Computed values

At the MS2 level, ordered Ga₀.₅In₁.₅O₃ [No. 146] shows an electron band mass of 0.17 mₑ.
According to GFN1-xTB (tight binding), Al3InP4 [P-43m] (-1% uniaxial strain along [001]) has an atomic volume of 22.6 Å³ per atom.
According to MACE-MPA-0 (machine-learned potential), ordered SbP₀.₅As₁.₅Ga [No. 160] has an atomic volume of 28.7 Å³ per atom.
According to HSE03, ordered In₀.₅Ga₀.₅Te [No. 156] has a theoretical VBM–CBM gap of 0.57 eV.
At the DFT (PBEsol) level, ScGaO3 [R3c] (-3% uniaxial strain along [0001], other dimensions held) shows an electron band mass of 0.53 mₑ.
According to r2SCAN meta-GGA, ordered SnSi₁.₅Ge₀.₅C₂ [No. 160] has an electronic DOS in a window of about ±0.2 eV centered on the Fermi energy of 0.167 states/eV per atom.
At the DFT-LDA level, RbMgBO₃ [No. 194] shows an atomic volume of 11.2 Å³ per atom.
At the DFT (PBEsol) level, ilmenite-type zinc tin trioxide [No. 148] shows a static dielectric constant ε0 of 14.5.
At the DFT (PBE) level, dicobalt boride [No. 140] shows an electronic DOS in a window of about ±0.2 eV centered on the Fermi energy of 1.030 states/eV per atom, a near-EF spin polarization of -49.45 % and a highest spin magnetic moment among all atomic sites of 1.044 μ_B. Measurements on it find an ordered moment of 0.764 μB (for Co, saturation magnetization).
According to DFT (PBE), hcp copper [No. 194] (uniaxially strained by +3% along [112̄0], zero transverse strain) has an electronic DOS in a window of about ±0.2 eV centered on the Fermi energy of 0.334 states/eV per atom, a ⟨vF⟩ of 9.599 10⁵ m/s, a strain energy of 5.755 meV per atom and a σ (uniaxial, tension positive) of 5.367 GPa.
At the DFT (PBEsol) level, K2AgGaCl6 [Fm-3m] shows a mass per unit volume of 3.121 g/cm3, a mean distance to the closest neighbouring atom of 2.633 angstrom, a cell length a of 9.990 angstrom and a mean Ag-site bond distance (CN = 6) of 2.617 angstrom.
According to rev-vdW-DF2, nickel phosphorus triselenide [No. 12] has an enthalpy of formation of -0.13 eV per atom.
At the DFT (PBEsol) level, the Mo-Ag compound MoAg [No. 65] (-2.4% biaxial strain parallel to (100)) shows an electronic DOS in a window of about ±0.2 eV centered on the Fermi energy of 0.669 states/eV per atom, a ⟨vF⟩ of 5.990 10⁵ m/s and an average in-plane stress (tensile positive) of -0.841 GPa.
According to DFT (PBEsol), Ca3AsBi [Pm-3m] has an atomic volume of 32.6 Å³ per atom.
According to PBE+U, the sodium mercury nickel fluoride NaHgNiF₆ [No. 163] has an atomic volume of 13.9 Å³ per atom.
At the DFT (PBE) level, Ti6Co7Ga16 [Fm-3m] shows a net spin moment of 0.00 μB/atom.
According to DFT (PBE), the lithium silver iridium oxide LiAg₃Ir₂O₆ [No. 12] has a net spin moment of 0.17 μB/atom.
According to r2SCAN+D3(BJ), demicheleite-(Br) (bismuth sulfide bromide) (uniaxial strain ε = +0.75% along [010]) has an atomic volume of 27.4 Å³ per atom. In the lab, unstrained BiSBr (Pnma) shows a volume of 26.00 Å³/atom (diffraction).
At the PBE+D3(BJ) level, MoSSe [No. 156] shows a cell length a of 3.211 angstrom, a lattice constant c of 24.81 angstrom, a mass per unit volume of 6.206 g/cm3 and a mean distance to the closest neighbouring atom of 2.454 angstrom. When MoSSe (P3m1) is measured, a = 3.25 Å (film, 1 layer, 13 K, STM height profile).
According to vdW-DF, MnPS3 [C2/m] (+1% biaxial strain in the (001) plane, other dimensions held) has a highest spin magnetic moment among all atomic sites of 4.391 μ_B. When unstrained MnPS3 (monoclinic layered, antiferromagnetic, C2/m) is measured, the ordered moment is 4.43 μB (for Mn, neutron powder diffraction).
At the DFT (PBEsol) level, the gallium indium nitride GaIn₅N₆ [No. 8] (remark: doubtful: it includes the strain energy of another functional's geometry) shows an enthalpy of formation of -0.10 eV per atom.
At the DFT (PBEsol) level, PtNi4Zn5 [C2/m] (+1.5% uniaxial strain along [100]) shows a distance from nickel to the furthest atom in its first coordination sphere of 2.720 angstrom and a strain averaged over the two transverse directions of -0.564 %.
According to r2SCAN meta-GGA, BaPCl [No. 9] (-3% biaxial strain parallel to (001)) has a distance from chlorine to the furthest atom in its first coordination sphere of 2.245 angstrom and a strain perpendicular to the (001) plane of 2.697 %.
According to MS2, TaMo3As4 [P-6m2] (+2% uniaxial strain along [0001]) has an electronic DOS in a window of about ±0.2 eV centered on the Fermi energy of 0.359 states/eV per atom.
According to PBE+U, the yttrium thallium nickel fluoride YTlNi₂F₈ [No. 97] has a net spin moment of 0.33 μB/atom.
At the DFT-LDA level, a 2D sheet of BiSbTe₃ (strained +1.5% along both in-plane axes) shows a theoretical minimum vertical band gap of 0.968 eV.
According to revPBE, trisilicon tetranitride [No. 227] (cell parameters taken from Ge₃N₄) has a theoretical VBM–CBM gap of 2.62 eV. As measured, unstrained Si3N4 (amorphous) has a band gap of 5.0 eV (298 K).
According to PET-OMAD-S (machine-learned potential), ordered InSb₀.₇₅P₀.₂₅ [No. 215] has a softest optical mode frequency at q = 0 (negative if unstable) of 41.53 cm^-1.
According to DFT-LDA, rock-salt SnSb [Fm-3m] (+1% uniaxial strain along [001], other dimensions held) (remark: without LO-TO splitting) has a highest-frequency Γ mode without LO–TO splitting of 90 cm^-1.
According to PET-OMAD-S (machine-learned potential), AgCu5Sn2 [Pmm2] (+1.6% biaxial strain in the (001) plane) has a strain energy of 2.777 meV per atom and an average in-plane stress (tensile positive) of 1.960 GPa.
At the MACE-MPA-0 (machine-learned potential) level, indium(III) antimonide-IV [No. 63] (uniaxial strain ε = +1.6% along [001]) (remark: doubtful: it relaxed to a cell whose proportions differ from the given one's by over 8%) shows a strain energy of 0.539 meV per atom and a σ (uniaxial, tension positive) of 0.352 GPa.
According to DFT (PBEsol), YbAu2In [Fm-3m] (+1.5% biaxial strain in the (111) plane) has a mass per unit volume of 13.97 g/cm3.